Formula	Space group	System	Functional	Remark	Result	experiment
MoAg	Cmmm, no. 65	shear strain of +2.25% between the [010] and [100] directions	PET-MAD-S 1.6 (machine-learned potential)	-	lowest optical phonon at the zone centre (negative if imaginary) 57.79 cm⁻¹	-
KSbO3	R-3	-	GGA-PBEsol	without LO-TO splitting	top optical phonon 635 cm⁻¹	-
RuCuGa	I4mm, no. 107	-	GGA-PBEsol	-	density of states within about 0.2 eV of the Fermi level 0.959 states/eV per atom; mean Fermi velocity 2.984 10⁵ m/s	-
tetragonal lanthanum oxide chloride	-	-	HSE	-	computed band gap 5.73 eV	-
BaPbV2Se6	P-6m2, no. 187	under 4 GPa	PET-OMat-S (machine-learned potential)	-	volume 23.0 Å³ per atom	-
ZrW3TiC5	R3m, no. 160	under 3 GPa	SevenNet-l3i5 (machine-learned potential)	-	volume 10.9 Å³ per atom	-
Ti8CN3	C222, no. 21	under 4 GPa	DFT-LDA	-	volume 12.0 Å³ per atom	-
Ta2CS	R-3m, no. 166	-	GGA-PBEsol	-	energy of formation -0.77 eV per atom	-
Nb4SiSe4	-	atomically thin sheet, in the Nb4SiTe4 lattice	LAK	-	work function 5.38 eV	-
In3GaAs4	P3m1	-	PBE+D3(BJ)	doubtful: it includes the strain energy of another functional's geometry	energy of formation -0.16 eV per atom	-
tin(II) sulfide	-	atomically thin sheet	GGA-PBE	-	computed smallest direct gap 1.591 eV	-
ZrSi3O8	P-4m2	at 12 GPa	CHGNet 0.3.0 (machine-learned potential)	-	volume 9.7 Å³ per atom	-
GaAl4P5	I-4m2, no. 119	(001) in-plane biaxial strain of +0.5%	PET-MAD-S 1.6 (machine-learned potential)	-	energy relative to the unstrained cell 0.394 meV/atom; mean in-plane stress, positive in tension 0.614 GPa	-
SnGe2TeS2Se3	-	atomically thin sheet	GGA-PBEsol	doubtful	work function 5.52 eV	-
TaSnS4	P2/m	-	PBE+D3(BJ)	-	volume 21.3 Å³ per atom	-
CuMgAsBr	-	sheet	GGA-PBEsol	-	mean distance to the nearest neighbour 2.461 Å; height between the outermost atoms 4.036 Å; lattice constant a 3.861 Å; mean distance from the Mg site to its 7 nearest neighbours 2.794 Å	-
diantimony trioxide	P-3m1, no. 164	-	PBE+D3(BJ)-ATM	doubtful	mean electronic relative permittivity 10.92; long-wavelength refractive index (mean over directions) 3.304	Sb2O3 (senarmontite): refractive index = 2.087 (at 589 nm, natural mineral)
GeSi3O8	C2/m	-	GGA-PBE	-	lowest optical phonon at the zone centre (negative if imaginary) 205.8 cm⁻¹	-
SiSn	P3m1	+3% biaxial strain in the (0001) plane, other dimensions held	GFN1-xTB (tight binding)	-	energy relative to the unstrained cell 13.18 meV/atom; mean in-plane stress, positive in tension 2.672 GPa	-
BP	Fmm2	on the lattice of BAs	rev-vdW-DF2	-	computed smallest direct gap 1.005 eV	BP (F-43m): smallest direct gap = 4.25 eV (film, photo- and electroreflectance)
FeBr2	P-3m1	on the lattice of FeCl2	PW91	-	net moment 1.33 μB per atom	-
TiGeC2	P63mc, no. 186	(0001) in-plane biaxial strain of -0.8%	DFT-LDA	-	lattice constant a 3.206 Å; lattice constant c 10.81 Å; density 4.986 g/cm³; mean distance to the nearest neighbour 1.974 Å; shortest distance from C to its first shell of neighbours 1.957 Å; longest distance from C to its first shell of neighbours 2.045 Å	-
PtNiSi4	R-3m, no. 166	under 2.5 GPa	SevenNet-l3i5 (machine-learned potential)	doubtful: it relaxed to a cell whose proportions differ from the given one's by over 8%	volume 14.4 Å³ per atom	-
InAlBi2	R-3m, no. 166	in the InAlSb2 lattice	GGA-PBE	-	density of states within about 0.2 eV of the Fermi level 0.553 states/eV per atom; mean Fermi velocity 8.832 10⁵ m/s	-
Mg5Zn2O7	R-3m, no. 166	uniaxially strained by +3% along [11-20]	rigid-ion Morse (force field)	-	energy relative to the unstrained cell 6.471 meV/atom; uniaxial stress, positive in tension 7.195 GPa	-
In3P2Sb	P3m1	-	GGA-PBE	-	volume 29.6 Å³ per atom	-
HfSi2N4	Imma, no. 74	-	GGA-PBEsol	-	volume 10.0 Å³ per atom	-
Tm3Fe2Si3	Cmcm, no. 63	-	GGA-PBE	-	volume 17.6 Å³ per atom	-
SrMn2As2	P-3m1, no. 164	-	MACE-MPA-0 (machine-learned potential)	not the ground state	volume 21.5 Å³ per atom	-
Cd3S2Se	P3m1	-	BLYP	doubtful: it includes the strain energy of another functional's geometry	energy of formation -0.75 eV per atom	-
cubic cesium manganese trifluoride	-	-	r²SCAN	not the ground state	volume 16.1 Å³ per atom	-
W2Hf2Se7Te	P3m1	-	PBE+D3(BJ)	-	volume 22.4 Å³ per atom	-